{"formula": "51R-SiC", "sg": "R3m", "xc": "HSE06 hybrid DFT", "calculated direct band gap [eV]": 4.104, "measured": "SiC (cubic, F-43m): smallest direct gap = 6.0 eV (300 K)"}
{"formula": "hafnium tin oxide HfSnO₄", "sg": "I4₁md", "xc": "HSE06 hybrid DFT", "calculated direct band gap [eV]": 3.732}
{"formula": "MgTiO3", "sg": "P4mm", "case": "at 10 GPa", "xc": "GW (G0W0@PBE)", "calculated direct band gap [eV]": 4.780, "measured": "MgTiO3 (geikielite, R-3) at ambient pressure: band gap = 3.7 eV"}
{"formula": "GePb₂STe₂", "sg": "P3m1", "xc": "HSE06@PBE", "calculated direct band gap [eV]": 0.838}
{"formula": "AsGaInP", "sg": "Pm", "xc": "HSE06@PBE", "calculated direct band gap [eV]": 0.996}
{"formula": "zinc-blende gallium(III) antimonide", "sg": "F4̄3m", "case": "+3% axial strain in the [110] direction", "xc": "DFT-LDA", "remark": "doubtful: the gap is so narrow that the bands may be crossed or inverted", "calculated direct band gap [eV]": 0.076, "measured": "unstrained GaSb (cubic, F-43m): band gap = 0.7 eV (300 K)"}
{"formula": "strontium hafnium tin oxide Sr₂HfSnO₆", "sg": "P4/mmm", "xc": "HSE06@PBE", "calculated direct band gap [eV]": 4.827}
{"formula": "HfS₂Se₂Sn", "sg": "P3m1", "case": "(0001) in-plane biaxial strain of -1.5%", "xc": "HSE06@PBE", "calculated direct band gap [eV]": 1.966}
{"formula": "ZrPtS4", "sg": "P2/c", "xc": "r2SCAN+D3(BJ)-ATM", "calculated direct band gap [eV]": 1.102}
{"formula": "HfSSe", "sg": "P3m1", "case": "[11̄00]–[112̄0] shear strain: +1.5%", "xc": "LAK", "calculated direct band gap [eV]": 2.005}
{"formula": "gallium aluminum nitride GaAlN₂", "sg": "P3m1", "case": "(0001) in-plane biaxial strain of -1.5%", "xc": "B3LYP", "calculated direct band gap [eV]": 4.581}
{"formula": "titanium(IV) oxide (TiO₂)", "sg": "P3₁21", "case": "+1% axial strain in the [112̄0] direction", "xc": "mBJ", "calculated direct band gap [eV]": 4.392, "measured": "unstrained TiO2 (anatase, I41/amd): smallest direct gap = 3.98 eV (experiment quoted from earlier work)"}
{"formula": "GeO₈Si₃", "sg": "P4̄", "case": "(001) in-plane biaxial strain of +0.5%", "xc": "HSE06@PBE", "calculated direct band gap [eV]": 7.184}
{"formula": "monoclinic caustic soda", "sg": "P2₁/m", "case": "(010) in-plane biaxial strain of +1.5%", "xc": "GW (G0W0@PBE)", "calculated direct band gap [eV]": 5.788}
{"formula": "cubic strontium titanium trioxide", "sg": "Pm3̄m", "case": "(001) biaxial strain, ε_∥ = +2.4%, ε_⊥ = 0", "xc": "GW (G0W0@PBE)", "calculated direct band gap [eV]": 3.395, "measured": "unstrained SrTiO3 (cubic perovskite, Pm-3m): smallest direct gap = 3.75 eV"}
{"formula": "KCuBrI", "sg": "R3m", "case": "at 1.5 GPa", "xc": "DFT (PBEsol)", "calculated direct band gap [eV]": 1.472}